First-principles data

NiPt3Be2 (Cmcm) by DFT-r2SCAN => largest local moment 0.69 Bohr magnetons, spontaneous magnetization 0.00 T, Fermi-level spin polarization magnitude 0.0 %, energy by which FM order is favored over the best competing order -11.8 meV per magnetic atom
Y2Co3Si5 (C2/c) by DFT-r2SCAN (remark: the magnetic order is undecided) => largest local moment 0.64 Bohr magnetons, spontaneous magnetization 0.00 T, Fermi-level spin polarization magnitude 0.0 %, energy by which FM order is favored over the best competing order -3 meV per magnetic atom
CaCuSi (P63/mmc) by DFT-r2SCAN => largest local moment 0.04 Bohr magnetons, spontaneous magnetization 0.04 T, Fermi-level spin polarization magnitude 46 %, energy by which FM order is favored over the best competing order 3 meV per magnetic atom
ScCo3B2 (P6/mmm) by DFT-r2SCAN => largest local moment 0.55 Bohr magnetons, spontaneous magnetization 0.00 T, Fermi-level spin polarization magnitude 0.0 %, energy by which FM order is favored over the best competing order -12 meV per magnetic atom
NbSeS (Pm) by DFT-r2SCAN => largest local moment 0.48 Bohr magnetons, spontaneous magnetization 0.00 T, energy by which FM order is favored over the best competing order -1 meV per magnetic atom
cobaltous sulfide (P4/nmm) by DFT-PBEsol (remark: the magnetic order is undecided) => largest local moment 0.35 Bohr magnetons, spontaneous magnetization 0.00 T, Fermi-level spin polarization magnitude 0.0 %, energy by which FM order is favored over the best competing order -1 meV per magnetic atom
Eu2MgSi2O7 (P-421m) by DFT-r2SCAN (remark: the magnetic order is undecided) => largest local moment 6.78 Bohr magnetons, spontaneous magnetization 0.99 T, energy by which FM order is favored over the best competing order 1 meV per magnetic atom; vs experimental value: saturation moment per atom 1.1 μB (powder, M(H) up to 9 T at 1.8 K)
ReAl3 (Immm) by DFT-r2SCAN => largest local moment 0.43 Bohr magnetons, spontaneous magnetization 0.00 T, Fermi-level spin polarization magnitude 0.0 %